Calculated properties

We ran LDA on the (1 0 0) facet of Ge1 Mo1 Si1 (I4mm) (slab thickness = 8.2 Å) and found that its density of states within about 0.2 eV of the Fermi energy is 0.662 states/eV per atom.
We ran PBE+D4 on ordered Mg0.5Cd0.5S (R-3m) and found that its calculated max. energy gap near EF is 1.398 eV and its calculated HOMO-LUMO energy gap ΔEHL is 1.398 eV.
When a (110) film of ZrC (about 8 Å thick) is calculated with PBE+rVV10L, the workfunction is 3.61 eV.
We ran PBE on the (11-20) facet of Pb1 S1 Sn1 Te1 (R3m) (slab thickness = 6.6 Å) and found that its CBM depth below vacuum is 3.98 eV.
We ran r²SCAN on the (0001) surface of β-Sn3N4 (P63/m) (5.2 Å film) and found that its calculated smallest direct gap is 0.319 eV. When bulk Sn3N4 (Fd-3m) is measured, the band gap is 1.6 eV (powder, soft X-ray absorption and emission spectroscopy).
We ran PBE on the (10-10) facet of wurtzite gallium nitride (P63mc) (slab thickness = 5.5 Å) and found that its CBM depth below vacuum is 3.79 eV. Measurements on it find an electron affinity of 4.06 eV ((10-10) face, scanning tunnelling spectroscopy in vacuum).
When the (1 1 0) facet of Al2 Co1 Pt1 Ru2 (P4mm) (slab thickness = 4.1 Å) is calculated with r²SCAN, the net magnetization is 0.32 μB per atom.
When Si2GeN4 (P21/m) is calculated with LDA, the calculated max. energy gap near EF is 3.790 eV and the calculated HOMO-LUMO energy gap ΔEHL is 3.790 eV.
We ran PBE0@PBE on the (0 0 1) facet of scheelite zirconium germanate (slab thickness = 10.7 Å) and found that its ionisation energy is 9.21 eV.
We ran rev-vdW-DF2 on a two-dimensional structure of tungsten sulfoselenide (C2/m) (1 layer thick) and found that its calculated energy gap is 1.74 eV. In experiments on WSeS (P3m1), the optical gap is 1.89 eV (film, 1 layer, 4 K, reflectance contrast and photoluminescence).
We ran PBE on ordered Cd0.75Hg0.25S (P-43m) and found that its atomic volume is 25.8 Å³/atom.
We ran AM05 on Bi1 Ge2 Sb1 Se5 (Cm) and found that its calculated energy gap is 0.23 eV.